Simulation summary

With r²SCAN, we obtain for TaO(AsO4) in P4/n an ε_∞ (r2SCAN) of 4.02.
With HSE06, with the vacuum from r²SCAN+rVV10, we obtain for a (100)-oriented baddeleyite-type niobium oxynitride surface in P21/c an IP (HSE06, most stable facet) of 7.80 eV and a HSE06 electron affinity of 5.04 eV.
With VASP (PBEsol with hybrid band edges), we obtain for SnS, doped with 10^19.2 cm⁻³ Na, grown at 500 °C with anion share 0.9 a common logarithm of the number of holes per cubic centimeter of 19.33, an E_A − E_V of 0.00140 eV, a log10 of the compensating charge concentration in cm⁻³ of 13.08, a common logarithm of the solubility per cubic centimeter of 20.20 and a supersaturation Δμ of -0.331 eV.
With HSE06+D3, we obtain for PbGeO3 in R-3 a net magnetic moment μ of 0.0 μB/atom.
Calculations on Pd3Rh on Rh(111) at 200 °C and +2% strain with RPBE harmonic vibrations yield a ν(M–CO) of atop CO of 487 cm^-1 and a C–O stretching wavenumber of CO adsorbed at a top site of 2016 cm^-1.
Calculations on a 1.15 µm, 1×10¹⁵ cm⁻³ doped AlInAs2 layer with PBEsol yield an energy above the parent binary compounds of 10.8 meV atom⁻¹.
Calculations on aluminum-doped 4H-SiC with a doping concentration of 10^17.1 cm⁻³, grown at 1900 °C and anion share 1 with HSE06 with PBEsol spin-orbit shift and charged-cell correction yield an E_A − E_V of 0.213 eV.
With VASP (PBEsol with hybrid band edges), we obtain for CuI, doped with 10^18.5 cm⁻³ Li, grown at 250 °C with anion share 0.6 a common logarithm of the number of holes per cubic centimeter of 18.59, an E_A − E_V of 0.150 eV, a log10 of the compensating charge concentration in cm⁻³ of 17.28 and a supersaturation Δμ of -0.288 eV.
Calculations on HF + O=C(O)C(Cl)Cl (235 °C, 15000 Pa) with B3LYP-D3(BJ) (remark: the pressure is the additive's, beside 1,000 Pa of HF) yield an E_saddle (helper, nitride) of -0.43 eV and a transition state energy on oxide with the additive of 0.23 eV.
With r²SCAN, we obtain for NdSBr in P21/c a heat of formation of -2.3 eV atom⁻¹.
Calculations on Li2PtCl6 in P-31m with r²SCAN+rVV10 yield a heat of formation of -1.4 eV atom⁻¹.
With r²SCAN, we obtain for LaCuS2 in P21/c an average volume per atom of 21 Å³/atom. When it is measured, the volume is 20.70 Å³/atom (diffraction).
With r²SCAN, we obtain for Mo3Ge4Si2 in Pmmn a heat of formation of -0.2 eV atom⁻¹.
With VASP (mBJ), we obtain for Ga2In2As3P subjected to a strain of +1.4% a log₁₀ C_eeh (direct) of -30.00 cm⁶/s, a log10(direct Auger coefficient C_p) of -28.88 cm⁶/s and a min(ΔE_ΓX, ΔE_ΓL) of 0.446 eV.
Calculations on Gd3Ni2B2N3 in I4/mmm with r²SCAN (remark: the magnetic order is undecided) yield a largest atomic magnetic moment of 6.92 Bohr magnetons, a magnetization of 0.66 T, an absolute spin polarisation at the Fermi level of 5 % and an energy advantage of parallel spin alignment over the best alternative arrangement of -4 meV per magnetic atom.
With optB86b-vdW, we obtain for NbReSe4 in Pmn21 an average volume per atom of 21 Å³/atom.
Calculations on F|Ge3|Br at −0.7% strain with 8×10¹² holes per cm² with our DFT code (LDA, rigid bands) yield an energy-gap Stark shift of -30 meV.
With r²SCAN, we obtain for Si3BC3P in P3m1 a crystal density of 3.12 g/cm³, a decomposition energy (negative if stable) of 68 meV atom⁻¹ and an atomization energy per atom of 6.08 eV atom⁻¹.
With DD-RSH-CAM with spin-orbit coupling, we obtain for cesium silver bismuth chloride double perovskite in Fm-3m a computed E_g^dir − E_g (DD-RSH-CAM) of 0.51 eV.
Calculations on hBN:C,O [C_B at (1,1) + C_N at (0,0), (1,0) + O_N at (0,1), strain ε = (+3%, +3%)] with r²SCAN Berry phase and orbital centroids yield a Stark dipole moment of 3.35 D.
Calculations on a Σ3(112) boundary of V containing two B solutes with our DFT code (PBE) yield a grain boundary formation energy of -1.72 J m⁻², a grain-boundary segregation energy E_seg of -1.28 eV per solute and an embrittling potency ΔE_emb of 0.127 eV per solute.
Calculations on a (331)-oriented SrAuPb surface in F-43m with r²SCAN yield a surface energy σ of 0.6 J m⁻².
Calculations on chalcopyrite ZnSiP2 in I-42d with rev-vdW-DF2 yield an average volume per atom of 19 Å³/atom.
Calculations on CaAl2Si2-type BaMg2As2 with HSE06 yield a computed smallest direct gap of 2.18 eV, a crystal density of 4.13 g/cm³ and a decomposition energy (negative if stable) of -124 meV atom⁻¹.
With r²SCAN, we obtain for BaGaSiH in P3m1 (face: (0 0 1)) a weighted surface energy of the Wulff shape of 0.75 J m⁻², an equilibrium morphology flatness of 1 and a ΔE_f (5 nm particle) of -0.403 eV atom⁻¹.
Calculations on ScSeI in Pmmn with HSE06 yield a computed electronic band gap of 2.2 eV.
Calculations on Ba2Zn2ClF7 in P21/m with r²SCAN+U, scaled to measurement yield a photoluminescence (PL) emission energy of divalent manganese from r2SCAN with a Hubbard U correction of 1.93 eV.
Calculations on ordered GaSe0.5S0.5 in R3m with rev-vdW-DF2 yield an average volume per atom of 23 Å³/atom.
With rev-vdW-DF2, we obtain for Ti2BBr2 in R-3m a net magnetic moment μ of 0.0 μB/atom.
With r²SCAN, we obtain for NiPtSn2 in P-6m2 a computed electronic band gap of 0.0 eV.
Calculations on a (110)-oriented NaCa4HO4 surface in I4/m with r²SCAN+rVV10 yield a surface energy σ of 1.0 J m⁻².
Calculations on CeZr2Mo6 in P-3m1 with PBE yield a net magnetic moment μ of 0.0 μB/atom.